DFT results

* Al3AsSb2 (space group #119): PBE+D3 average volume per atom 27.5 Å3/atom
* strontium nitride bromide (Sr2NBr) (space group #166): optB88-vdW average volume per atom 24.5 Å3/atom [expt.: volume 24.37 Å³/atom (diffraction)]
* LaYO3 (space group P3m1), +4.5% biaxial strain in the (10-10) plane: r²SCAN average volume per atom 15.6 Å3/atom
* CHf2N (space group #123), external pressure of 8 GPa: SevenNet-0 (machine-learned potential) average volume per atom 11.7 Å3/atom
* SnPbGe2 (tin lead germanide) (space group #25): r²SCAN average volume per atom 30.3 Å3/atom
* cubic strontium titanium trioxide (space group #221): PET-OMat-S (machine-learned potential) average volume per atom 12.3 Å3/atom [expt.: volume 11.91 Å³/atom (diffraction)]
* KBa2Co3O6 (space group Fmm2): PBE+U average volume per atom 15.8 Å3/atom
* MgTiTa2O8 (magnesium titanium tantalum oxide) (space group #3): MACE-MPA-0 (machine-learned potential) average volume per atom 11.4 Å3/atom
* indium monoantimonide-I: PBE average volume per atom 36.2 Å3/atom [expt.: volume 34.12 Å³/atom (diffraction)]
* TeCrO6 (space group P4cc), at 2.5 GPa: PET-OMat-S (machine-learned potential) average volume per atom 12.4 Å3/atom
* gallium iron oxide (FeGaO3) (space group #155), external pressure of 4 GPa: CHGNet 0.3.0 (machine-learned potential) average volume per atom 10.0 Å3/atom
* W4Cr2CN (space group P-3m1): PBE (remark: doubtful) average volume per atom 12.7 Å3/atom
* Sr4WCr3O12 (strontium tungsten chromium oxide) (space group #123): PBE+U average volume per atom 12.3 Å3/atom
* CGeSn2 (space group #25): PBEsol average volume per atom 21.1 Å3/atom
* ordered PbZr0.5Ti0.5O3 (space group #25), initial symmetry Pmm2: SevenNet-0 (machine-learned potential) average volume per atom 14.5 Å3/atom
* Ga2AlAs3 (gallium aluminum arsenide) (space group #119), uniaxial strain ∥ [110]: +1%: TPSS average volume per atom 23.4 Å3/atom